Calculated properties

formula, symmetry, observed, method, remark, result
LiBaBiTe, P4/nmm, -, "r²SCAN+rVV10, for the best-conducting or the mean polarisation", -, energy of the lowest plasmon for the best-conducting or the mean polarisation 2.11 eV
PbClF, Pnma, PbClF (P4/nmm): volume = 20.32 Å³/atom (diffraction), HSE06 hybrid DFT, -, volume 21.6 Å³/atom
hexagonal Hf₃Ta₃CoTe₂, "P-62m, hexagonal", -, r²SCAN+rVV10, -, energy of formation -0.32 eV/atom
orthorhombic BaGa₂Se₄, "Cccm, orthorhombic", -, r²SCAN+rVV10, -, calculated band gap 2.20 eV
tetragonal Sr₄As₂O, "I4/mmm, tetragonal", -, GGA-PBEsol, -, calculated band gap 1.09 eV
antiperovskite Ti₃TlC, -, -, r2SCAN meta-GGA, -, largest atomic moment 0.27 μB; magnetisation 0.00 T; size of the spin polarisation at Fermi level 0.0 %; lead of parallel spins over the best other order -6 meV per magnetic atom
orthorhombic SiAsCl, "Pmn2₁, orthorhombic", -, r²SCAN+rVV10, without LO-TO splitting, top optical phonon 527 cm-1
monoclinic BiZrO₃(IO₃), "P2₁/c, monoclinic", -, r²SCAN+rVV10, -, energy of formation -1.79 eV/atom
Cu3Al3Ge8Se14, C2, -, r2SCAN meta-GGA, -, net moment 0.00 μB/atom
cubic Cs₂KTlF₆, "Fm-3m, cubic", -, HSE06 hybrid DFT, -, calculated band gap 5.86 eV
tetragonal ZrRuSi₃, "I4mm, tetragonal", -, r2SCAN meta-GGA, -, density 5.78 g/cm³; cohesive energy 5.69 eV/atom; states at Fermi level 0.478 per eV per atom
hexagonal Li₅(O₂)F₃, "P-6m2, hexagonal", -, r2SCAN meta-GGA, -, density 2.52 g/cm³; energy above competing phases 43 meV/atom; cohesive energy 4.08 eV/atom
WP2H, R-3m, -, r²SCAN+rVV10, -, density 6.95 g/cm³; energy above competing phases 62 meV/atom; cohesive energy 4.71 eV/atom
InI3, P21/c, -, r²SCAN+rVV10, -, net moment 0.00 μB/atom
monoclinic AgRa₂O₃, "C2/m, monoclinic", -, r2SCAN meta-GGA, -, net moment 0.00 μB/atom
RbFeSe2, Immm, -, r²SCAN+rVV10, -, density 4.29 g/cm³; energy above competing phases 11 meV/atom; cohesive energy 3.71 eV/atom
cubic Ca₅Pd₆Ge₆, "Im-3m, cubic", -, r2SCAN meta-GGA, -, density 6.26 g/cm³; energy above competing phases -23 meV/atom; cohesive energy 4.25 eV/atom; states at Fermi level 0.30 per eV per atom
hexagonal Sc₂(CN₂)₃, "P6₃/mcm, hexagonal", -, r2SCAN meta-GGA, without LO-TO splitting, top optical phonon 2274 cm-1
tetragonal BaCo₂P₂, "I4/mmm, tetragonal", -, r²SCAN+rVV10, -, energy of formation -0.87 eV/atom
CsCl-type LuPd, Pm-3m, -, GGA-PBE, -, energy of formation -0.91 eV/atom
trigonal Ti₄Hg₂ON, "P-3m1, trigonal", -, "phonons alone in PBEsol, at 300 K", -, mean free path of electrons at 300 K 9.1 nm
tetragonal NaRu₂As₂, "I4/mmm, tetragonal", -, r²SCAN+rVV10, -, energy of formation -0.40 eV/atom
Rb2TeS4, C2/m, -, r2SCAN meta-GGA, -, electronic permittivity 5.66
monoclinic AcBiSb₂O₈, "C2, monoclinic", -, G0W0 with spin-orbit coupling, -, calculated band gap 4.52 eV